{"formula": "CaHOF", "sg": "Pmn2₁, No. 31", "xc": "r2SCAN+D3(BJ)", "volume per atom [Å^3/atom]": 12}
{"formula": "ordered Mg₀.₂₅Hg₀.₂₅Zn₀.₅Se", "sg": "P3m1, No. 156", "xc": "r2SCAN meta-GGA", "volume per atom [Å^3/atom]": 25}
{"formula": "intermetallic ErCoCu", "sg": "Imma, No. 74", "xc": "HSE06 hybrid DFT", "remark": "doubtful: it relaxed to a cell whose proportions differ from the given one's by over 8%", "volume per atom [Å^3/atom]": 17}
{"formula": "Ga₂AlNAs₂", "sg": "P3m1, No. 156", "xc": "DFT-LDA", "volume per atom [Å^3/atom]": 18}
{"formula": "CsTiO₆Cl", "sg": "P312, No. 149", "xc": "r2SCAN meta-GGA", "volume per atom [Å^3/atom]": 15}
{"formula": "ordered Hf₀.₂₅Ti₀.₇₅N", "sg": "I4/mmm, No. 139", "xc": "BEEF-vdW", "volume per atom [Å^3/atom]": 10}
{"formula": "MgSiF₆", "sg": "R-3, No. 148", "xc": "HSE06 hybrid DFT", "volume per atom [Å^3/atom]": 12}
{"formula": "half-Heusler ScAuSn", "sg": "F-43m", "case": "at 4 GPa", "xc": "HSE06 hybrid DFT", "volume per atom [Å^3/atom]": 22, "experiment": "ScAuSn (F-43m) at ambient pressure: volume = 22.04 Å³/atom (diffraction)"}
{"formula": "scandium zirconium nitride Sc₂ZrN", "sg": "Immm, No. 71", "xc": "HSE06 hybrid DFT", "volume per atom [Å^3/atom]": 18}
{"formula": "A15 V₃Sn", "sg": "Pm-3n, No. 223", "case": "(001) plane strained biaxially by +0.5%", "xc": "DFT (PBEsol)", "volume per atom [Å^3/atom]": 15, "experiment": "unstrained V3Sn (Pm-3n): volume = 15.39 Å³/atom (diffraction)"}
{"formula": "intermetallic MgLaPd₂Ga", "sg": "I-4m2, No. 119", "xc": "DFT-LDA", "volume per atom [Å^3/atom]": 19}
{"formula": "Y₂O₂Te", "sg": "I4/mmm, No. 139", "case": "+1.6% uniaxial deformation along [100]", "xc": "DFT (PBEsol)", "volume per atom [Å^3/atom]": 19}
{"formula": "iron oxide FeO", "sg": "Cmcm, No. 63", "xc": "DFT (PBEsol)", "remark": "doubtful: the cell's symmetry or starting geometry may have kept it from a lower structure", "volume per atom [Å^3/atom]": 11, "experiment": "FeO (R-3m): volume = 10.04 Å³/atom (12 K, diffraction)"}
{"formula": "BaMg2Cu2", "sg": "I4/mmm", "case": "-1.5% uniaxial strain along [001]", "xc": "SG4", "volume per atom [Å^3/atom]": 23}
{"formula": "Rb₃SbSe₄", "sg": "I-43m, No. 217", "xc": "PET-OMAD-S (machine-learned potential)", "volume per atom [Å^3/atom]": 35}
{"formula": "ordered Cs₀.₅Rb₀.₅Te₀.₅Se₀.₅", "sg": "P3m1, No. 156", "xc": "DFT (PBEsol)", "volume per atom [Å^3/atom]": 44}